Simulation summary

monoclinic Ag1 As2 La2 O1 (C2/m), [001] axis strained uniaxially by +0.8% by HSE06 hybrid DFT => calculated VBM–CBM gap 0.47 eV
orthorhombic Al2 Co6 Mg3 Si1 (Immm), pressurized to 3 GPa by HSEsol => calculated VBM–CBM gap 0.00 eV
C7H3F2N (P21/m), at 4 GPa by DSH => calculated VBM–CBM gap 5.68 eV
tetragonal S1 Se3 Sr4 (P4/mmm) by HSE06 hybrid DFT => calculated VBM–CBM gap 3.14 eV
triclinic C₁₄H₄S₁₂ (P1̄) by N12-SX => calculated VBM–CBM gap 2.11 eV
InAlWO6 (P-31c) by HSE12 => calculated VBM–CBM gap 4.50 eV
CuPN2 (I-42d), -1.2% biaxial strain in the (001) plane by HSE06 hybrid DFT => calculated VBM–CBM gap 3.38 eV
Cs2SnCl4I2 (I4/mmm) by DFT (PBEsol) => calculated VBM–CBM gap 1.16 eV
orthorhombic Ag2 Pd4 Zn3 (Immm) by DFT (PBEsol) => calculated VBM–CBM gap 0.00 eV
tetragonal F1 N1 S1 (P4̄2₁c), pressurized to 1 GPa by GW (G0W0@r2SCAN) => calculated VBM–CBM gap 5.82 eV
tetragonal Nb1 Ru3 (I4/mmm), [001] axis strained uniaxially by -1.2% by DFT (PBEsol) => calculated VBM–CBM gap 0.00 eV [lab value: unstrained Nb1 Ru3 (phase not stated): band gap 0 eV (a metal, no gap)]
Cu2HgGeS4 (Pmn21), at 12 GPa by HSE06 hybrid DFT => calculated VBM–CBM gap 1.69 eV [lab value: Cu2HgGeS4 (high-temperature orthorhombic, Pmn21) at ambient pressure: band gap 1.6 eV]
trigonal Pt3 Se7 Te1 Zr1 (P3m1), pressurized to 1.5 GPa by HSE06+D3(BJ) => calculated VBM–CBM gap 0.00 eV
orthorhombic Be8 Hf1 Ti3 (Fmmm) by HSE06 hybrid DFT => calculated VBM–CBM gap 0.00 eV
ZrTa3C4 (Pm-3m) by DFT (PBEsol) => calculated VBM–CBM gap 0.00 eV
InS (P63/mmc), at 4 GPa by HSE06+D3 => calculated VBM–CBM gap 1.90 eV [lab value: InS (orthorhombic, Pnnm) at ambient pressure: band gap 2.11 eV (single crystal, 10 K, optical absorption)]
η2-AlCu by SG4 => calculated VBM–CBM gap 0.00 eV [lab value: band gap 0 eV (metallic, no gap)]
Hf2Pt3Cu3 (Pmmm), at 6 GPa by HSE06 hybrid DFT => calculated VBM–CBM gap 0.00 eV
InGa2BSb4 (P-4m2) by r2SCAN meta-GGA => calculated VBM–CBM gap 0.00 eV
triclinic Al1 Ga1 O8 V2 (P1̄) by M05-2X => calculated VBM–CBM gap 6.65 eV
Sr2IrInO6 (C2/m), +1.5% biaxial strain in the (001) plane, other dimensions held by r2SCAN meta-GGA => calculated VBM–CBM gap 0.00 eV
orthorhombic Bi2 O5 Sn1 (Cmc2₁) by HSE06 hybrid DFT => calculated VBM–CBM gap 2.93 eV
monoclinic benzene (C₆H₆), (001)-plane biaxial strain: +1.5% by HSE06+D3 => calculated VBM–CBM gap 5.37 eV
rhombohedral Li2 Nb1 O6 Ta1 (R3) by evGW@r2SCAN => calculated VBM–CBM gap 5.97 eV
rhombohedral Ni1 O6 Pt1 Sr2 (R3̄), (112̄0)-plane biaxial strain: -1% by HSE06 hybrid DFT => calculated VBM–CBM gap 0.59 eV
triclinic C₄H₆N₄O₃S₂ (P1̄), (100)-plane biaxial strain: -0.5% by HSE06+D3(BJ) => calculated VBM–CBM gap 4.42 eV
tetragonal Cs2 F4 I2 Sn1 (I4/mmm) by HSEsol => calculated VBM–CBM gap 3.87 eV
Zr2Si (P-62m) by r2SCAN meta-GGA => calculated VBM–CBM gap 0.00 eV [lab value: Zr2Si (tetragonal, I4/mcm): band gap 0 eV (metallic, no gap)]
hexagonal Gd1 O3 Ti1 (P6₃/mmc) by HSE06 hybrid DFT (remark: doubtful: the run may have ended in a false, metastable or unconverged electronic or spin state) => calculated VBM–CBM gap 0.00 eV
triclinic Ba7 Cd2 Li2 O40 P12 (P1̄) by MS-PBEl => calculated VBM–CBM gap 4.54 eV
rhombohedral Cu1 Mg4 Pd1 Pt2 (R3̄m) by HSE06 hybrid DFT => calculated VBM–CBM gap 0.00 eV
monoclinic Cd1 Hg1 S4 Zn2 (C2) by HSE06 hybrid DFT => calculated VBM–CBM gap 2.09 eV